First-principles data

NbW3Se6Te2 [P3m1], Bi atom occupying a Te lattice site (Bi_Te) (site 1 of 2), substituted fraction x = 1/6 by vdW-DF2 (remark: doubtful: the average over energy may be far from the value at the Fermi level itself, and can even change the other way) → near-Fermi-level density of states (DOS, window half-width ≈ 0.4 eV) 0.420 states/eV per atom
α-Ti3C2Si, La atom occupying a Ti lattice site (La_Ti) (6-fold site), x_La = 16.7% by r²SCAN → a-axis length 3.145 Å, lattice parameter c 18.81 Å, mean dopant–neighbour distance over the 6 closest atoms 2.698 Å, change in cell volume per atom 11.84 %
CaZnPH [P63mc] by r²SCAN → hole effective mass (harmonic mean over directions) 0.415 m0
ordered In0.5Al0.5S(100) [C2], 10.0 Å thick by GGA-PBEsol → conduction band minimum below the vacuum level 3.31 eV
Pb3Hf2SnO9 [P3m1], N atom occupying an O lattice site (N_O) (site 2 of 3), substituted fraction x = 1/18 by BLYP (remark: doubtful: it includes the strain energy of another functional's geometry) → energy of substitution 5.33 eV
Hf2VS4Te2, 2D slab by vdW-DF2 → electron work function 5.62 eV
LaIrAl2(001) [Cmcm], 3.7 Å thick by vdW-DF-C09 → electron work function 3.34 eV
BaZnIn4(110) [Cmcm], 9.0 Å thick by HSE → electron work function 3.20 eV
BaZnSe2(001) [Pnma], 22.8 Å thick by HSE → calculated smallest valence-to-conduction band gap at the same k-point 2.558 eV
SrSc2In3(101) [P4/mmm], 3.5 Å thick by r²SCAN → electron work function 3.43 eV
Fe3Pt2Ni7 [P-4m2], Co atom occupying a Fe lattice site (Co_Fe) (next to 8 Ni and 4 Pt), x_Co = 16.7% by r²SCAN (remark: doubtful: the differences between the cells may be largely numerical noise or rounding) → mean dopant–neighbour distance over the 12 closest atoms 2.576 Å
SnTe5 [P2/m] by optB86b-vdW (remark: doubtful: it includes the strain energy of another functional's geometry) → E_form -0.06 eV/atom
Cs2Hg2Br2I3Cl [Pm] by GGA-PBEsol → calculated VBM–CBM gap 1.99 eV
Ba2PdAuAl4 [Amm2], neutral Au-site vacancy (V_Au), 32-atom supercell, elemental reference states by GGA-PBEsol → E_f 2.50 eV
Hf4RuRh3 [I4/mmm], (100) surface, 11.3 Å film by r2SCAN+SOC → near-Fermi-level density of states (DOS, window half-width ≈ 0.2 eV) 0.568 states/eV per atom
SrAg2Te2(11-20) [P-3m1], 11.6 Å thick by r²SCAN → conduction band minimum below the vacuum level 2.92 eV
La4Sn2O [P21/m], neutral La-site vacancy (V_La) (14-fold site), 28-atom host supercell by BEEF-vdW → near-Fermi-level density of states (DOS, window half-width ≈ 0.4 eV) 0.829 states/eV per atom
CsMg2Cd2As3 [P-4m2] by PBEsol0 → calculated maximum bandgap in the neighbourhood of the Fermi energy 1.952 eV, calculated occupied-unoccupied gap 1.952 eV
ordered Cd0.25Hg0.75As2 [C222] by PET-OMat-S (machine-learned potential) → volume 27.4 Å^3/atom
PdCu3(0001) [P63/mmc], 8.4 Å thick by r²SCAN → calculated VBM–CBM gap 0.00 eV [experiment: bulk PdCu3 (Fm-3m): band gap = 0 eV (a metal, no gap)]
BaGa [P63/mmc], (11-20) surface, 8.4 Å film by HSE (remark: doubtful: it includes the strain energy of another functional's geometry) → γ_surf 0.55 J/m^2
VIr8(110) [I4/mmm], 11.4 Å thick by HSE (remark: doubtful: it includes the strain energy of another functional's geometry) → γ_surf 3.20 J/m^2
YSeF [P4/nmm] by GGA-PBEsol → volume 17.2 Å^3/atom [experiment: YSeF (Pnma): volume = 21.28 Å³/atom (diffraction)]
Ca3IrAl3Si2, slab model of the (10-10) surface, around 12 Å in thickness, indices relative to the ordered structure's axes, outermost Ca exchanged for Sr by v2-sregTM → near-Fermi-level density of states (DOS, window half-width ≈ 0.2 eV) 0.597 states/eV per atom